With HSE06@PBE, we obtain for an orthorhombic tin monosulfide(010) slab (space group Pnma, #62) (film thickness 4.0 Å) an electron affinity of 3.74 eV. In experiments on SnS (Pnma), the electron affinity is 3.65 eV (single crystal, 300 K, XPS and IPES).

With PET-OMAD-S (machine-learned potential), we obtain for Sn2GeSeTe2 (space group P3m1) a lowest optical phonon at the zone centre (negative if imaginary) of 42.82 cm⁻¹.

Calculations on PbSi2C3 (space group Imm2) with PW91 (remark: doubtful: it includes the strain energy of another functional's geometry) yield an energy of formation of 0.40 eV per atom.

With PBE, we obtain for a trigonal GaIn2As3(11-20) slab (space group P3m1, #156) (film thickness 8.4 Å) an ionization potential of 4.91 eV.

Calculations on a bismuth-I(11-20) slab (film thickness 6.9 Å) with optB88-vdW yield a theoretical smallest direct gap of 0.467 eV. As measured, bulk Bi (R-3m) has a smallest direct gap of 0.01 eV (0 K, L-point gap of a semimetal, indirect band overlap).

Calculations on an atomically thin sheet of Sn4Zr3HfS8Se8 with PBE yield a density of states within about 0.4 eV of the Fermi level of 0.138 states/eV per atom and an energy of mixing from HfSnS2Se2 and ZrSnS2Se2 as such sheets of -0.135 meV/atom.

Calculations on the (010) surface of HfSnO4 (space group Cmmm) (3.4 Å film) with PBEsol yield a work function of 5.93 eV.

With PBE+D3(BJ), we obtain for a sheet of SnSSe (space group P21/m) (1 layer) a cleavage energy of 0.33 J/m².

With AM05, we obtain for cubic platinum (space group Fm-3m, #225) (remark: doubtful) a density of states within about 0.4 eV of the Fermi level of 1.564 states/eV per atom.

With HSE06@PBE, we obtain for an α-quartz silica(0001) slab (space group P3221, #154) (film thickness 5.5 Å) an electron affinity of 4.33 eV. In experiments on SiO2 (amorphous), the electron affinity is 0.9 eV (300 K, approximate).

With PW91, we obtain for a cubic indium monotelluride(001) slab (space group Fm-3m, #225) (film thickness 9.4 Å) a density of states within about 0.2 eV of the Fermi level of 0.439 states/eV per atom.

With HSE06@PBE, we obtain for an atomically thin sheet of rhombohedral GaInSSe (space group R3m, #160) (3 layers thick) (remark: doubtful) an ionization potential of 5.29 eV.

Calculations on a N_i[0] center in face-centered cubic palladium (27-site supercell) with LAK (remark: doubtful) yield a density of states within about 0.4 eV of the Fermi level of 1.239 states/eV per atom.

With Stillinger-Weber (force field), we obtain for CdZn5S4Se2 (space group Cm) a bulk modulus of 78 GPa.

With PET-MAD-S 1.6 (machine-learned potential), we obtain for the (311) surface of α-Sn (space group Fd-3m) (10.0 Å film, hydrogen-capped) a surface energy relative to the bulk and H2 molecules of 0.710 J/m².

Calculations on monoclinic SnTi2ZrTe8 (space group P2/m, #10) with PBE+D3(BJ) yield a bulk modulus of 36 GPa.

With HSE06, we obtain for a V_Pd[0] center in a sheet of Ta2PdSe5 (32-site supercell) (remark: doubtful: the step to a band edge, which was taken from another method's bands, may not hold here) a theoretical gap between filled and empty levels of 0.000 eV.

With PET-OMat-S (machine-learned potential), we obtain for a tetragonal zirconium germanate(001) slab (space group I41/a, #88) (film thickness 10.5 Å) a surface energy of 0.85 J/m².

Calculations on orthorhombic Ag2SO4 (space group Fddd) with PBEsol yield a volume of 13.5 Å³ per atom. Experimentally, it has a volume of 13.40 Å³/atom (diffraction).

Calculations on orthorhombic Cd2Zn2SSeTe2 (space group Pmm2, #25) with PBEsol yield a hole mass (harmonic mean over directions) of 0.159 m_e.

With PBE, we obtain for a monoclinic Ni3Pd2(100) slab (space group C2/m, #12) (film thickness 7.4 Å) a net moment of 0.61 μB per atom.

Calculations on a tetragonal NiPd2IrGe2(001) slab (space group P-4m2, #115) (film thickness 19.1 Å) with PBEsol yield a work function of 4.79 eV.

With MACE-MPA-0 (machine-learned potential), we obtain for tetragonal Al8Cu2RuCo (space group I4/mmm, #139) a shear modulus (Hill average) of 60.50 GPa, a Young's modulus (Hill average) of 154.2 GPa and a highest zone-centre vibration of the computed cell of 392.3 cm⁻¹.

With r²SCAN+rVV10, we obtain for a B4 magnesium oxide(11-20) slab (film thickness 9.9 Å) an electron affinity of 2.26 eV. In experiments on MgO (Fm-3m), the electron affinity is 1.2 eV.

Calculations on a Sb_Se center (site 4 of 7) in trigonal Mo4SSe7 (space group P3m1, #156) (1 out of 21) with PBE+D3(BJ) (remark: doubtful) yield a net spin moment of the cell of 0.478 μB and a largest spin moment on one atom of 0.075 μB.

With PBEsol, we obtain for a V_S[0] center in 1T-lithium titanium disulfide (36-site supercell) a mean outward shift of the defect site's first shell of neighbours of 0.212 Å and a largest shift of a host atom of 0.340 Å.

With PBE, we obtain for orthorhombic ZrHfS4 (space group Imma, #74) a density of 4.661 g/cm³, a mean distance to the nearest neighbour of 2.557 Å, a lattice constant a of 7.339 Å, a lattice constant b of 7.410 Å, a lattice constant c of 10.43 Å and a mean distance from Zr to its 6 nearest neighbours of 2.577 Å.

With MACE-MPA-0 (machine-learned potential), we obtain for rutile titanium dioxide a volume of 10.7 Å³ per atom. Experiment gives it a volume of 10.40 Å³/atom (diffraction).

Calculations on an atomically thin sheet of 1T-hafnium disulfide (space group P-3m1, #164) (3 layers thick) with PBE+D3(BJ) yield a mean electron mass of 0.43 electron masses.

Calculations on a ZrSi2-type hafnium disilicide(001) slab (film thickness 9.1 Å) with PBE yield a density of states within about 0.2 eV of the Fermi level of 0.341 states/eV per atom.

Calculations on an atomically thin sheet of monoclinic Sn2S3Se (space group C2/m, #12) (1 layer thick) with HSE06@PBE yield a theoretical band gap of 1.68 eV.

With r2SCAN, we obtain for a monoclinic SiGe2N4(010) slab (space group P21/m, #11) (film thickness 7.6 Å) an electron affinity of 4.75 eV.